Compound & Space group & Case & lab value & Functional & Remark & Result \\
\hline
VNi2Te6 & #12 & at 6 GPa & - & rVV10 & - & d_max from Te to its first coordination shell 2.699 angstrom; (V − V_0)/V_0 -11.35 % \\
Sr2YTaO6 & P21/c & at 12 GPa & - & DFT-PBEsol & - & electron effective mass 0.74 m_e \\
Ni7Pd2 & #162 & - & - & GAM & - & magnetic moment 0.62 μB/atom \\
TiAg6Al5 & Cmmm & - & - & DFT (r2SCAN) & - & V/N 16.5 A^3/atom \\
C16H11BrO & #14 & at 1.5 GPa & - & rVV10 & doubtful & electron effective mass 5.23 m_e \\
Pb3ZnS4 & Pmn21 & - & - & DFT-PBEsol & - & formation energy from the elements -0.51 eV/atom \\
Zr2Fe2In & #127 & - & - & DFT-PBEsol & - & formation energy from the elements -0.23 eV/atom \\
CoCu3 & Pm-3m & spins up-up-down-down & - & DFT (r2SCAN) & - & theoretical band-gap energy 0.00 eV \\
PtSnMoSe6 & #156 & - & - & hybrid DFT (HSE06) & doubtful: it includes the strain energy of another functional's geometry & formation energy from the elements -0.35 eV/atom \\
Fe6InSb & #123 & - & - & SCAN+rVV10 & doubtful: it includes the strain energy of another functional's geometry & formation energy from the elements 0.05 eV/atom \\
BeZn4Se5 & #82 & - & - & PET-OMAD-S (machine-learned potential) & - & V/N 21.1 A^3/atom \\
Mn2Hg2SeTe3 & #156 & - & - & hybrid DFT (HSE06) & - & maximum spin magnetic moment on a single atom 4.508 μ_B \\
D0a MoNi3 & - & -1.2% biaxial strain in the (010) plane & MoNi3 (Pmmn): a = 4.228, b = 5.064, c = 4.448 Å (diffraction, on the paper's own axes) & DFT (r2SCAN) & - & cell parameter a 4.148 angstrom; cell length b 5.026 angstrom; unit cell dimension c 4.366 angstrom; mass density 9.928 g/cm3; nearest-neighbor distance averaged over all atoms 2.491 angstrom; minimum distance from Ni to its nearest neighbors 2.486 angstrom \\
SiSn & #164 & - & - & hybrid DFT (HSE06) & without LO-TO splitting & ω_max(Γ) 465 cm-1 \\
RuCo2Ni2Si10 & #160 & -1.2% biaxial strain in the (0001) plane & - & DFT (r2SCAN) & - & density of states within about 0.4 eV of the Fermi energy 0.240 states/eV per atom; ΔE vs. the undeformed cell 4.227 meV/atom; average in-plane normal stress (+ tensile, − compressive) -4.503 GPa \\
Ti3NbC2N2 & #160 & - & - & DFT (r2SCAN) & - & V/N 10.1 A^3/atom \\
HfPd6Al & #65 & Cmmm order & - & PET-MAD-S 1.6 (machine-learned potential) & - & formation energy from the elements -0.76 eV/atom \\
Ca2AlNbO6 & Fm-3m & - & - & hybrid DFT (HSE06) & - & theoretical minimum vertical band gap 4.612 eV; modulus of rigidity (Hill average) 114.3 GPa; E_Hill 286.3 GPa; elastic constant C11 344.0 GPa; elastic constant C12 117.1 GPa; elastic constant C44 114.9 GPa \\
HfTaSeTe3 & #6 & -2% biaxial strain in the (001) plane & - & rVV10 & - & density of states within about 0.2 eV of the Fermi energy 0.486 states/eV per atom; ΔE vs. the undeformed cell 7.321 meV/atom; average in-plane normal stress (+ tensile, − compressive) -2.135 GPa \\
Sn4Pb & P-3m1 & - & - & DFT-PBEsol & - & formation energy from the elements 0.00 eV/atom \\
V4PbSiN2 & #10 & - & - & DFT-PBEsol & - & minimum optical phonon frequency ω_min at the Γ point (imaginary modes negative) 49.13 cm-1 \\
FeCo5Pd & #160 & -0.8% uniaxial strain along [11-20] & - & DFT-PBEsol & - & cell parameter a 2.531 angstrom; unit cell dimension c 42.77 angstrom; mass density 9.651 g/cm3; nearest-neighbor distance averaged over all atoms 2.447 angstrom; minimum distance from Co to its nearest neighbors 2.419 angstrom; d_max from Co to its first coordination shell 2.637 angstrom \\
Zn2Pb2GeO8 & #12 & - & - & DFT (r2SCAN) & - & ⟨d_NN⟩ (Pb site, 6-fold coordination) 2.183 angstrom \\
Y4CdAuZn2 & #25 & +1.5% biaxial strain in the (100) plane & - & DFT (r2SCAN) & - & d_max from Au to its first coordination shell 3.146 angstrom; strain along the (100) plane normal -1.561 % \\
LaAuZnSb2 & #156 & on the lattice of LaAuZnAs2 & - & DFT (LDA) & - & density of states within about 0.2 eV of the Fermi energy 0.123 states/eV per atom \\
Nb2MoWSe8 & Pm & -1% biaxial strain in the (001) plane & - & DFT (LDA) & - & theoretical band-gap energy 0.00 eV \\
rock-salt InSe & #225 & - & - & DFT (r2SCAN) & - & V/N 25.2 A^3/atom \\
Pd2AuSn & #123 & - & - & optB88-vdW & - & Debye temperature from elastic wave velocities 178.1 K \\
C2HgN2 & #122 & at 6 GPa & - & r²SCAN+D3(BJ) & - & electron effective mass 1.02 m_e \\
Ba3PbSn2O9 & #164 & - & - & MACE-MPA-0 (machine-learned potential) & - & modulus of rigidity (Hill average) 72.36 GPa; E_Hill 181.8 GPa; elastic constant C11 218.9 GPa; elastic constant C12 75.22 GPa; elastic constant C13 78.77 GPa; elastic constant C33 214.1 GPa \\
Zr2OF5 & #44 & on the lattice of Ti2OF5 & - & DFT (r2SCAN) & - & theoretical band-gap energy 0.00 eV \\
Cu6MgGe & #38 & - & - & PET-OMat-S (machine-learned potential) & - & bulk modulus B 113 GPa \\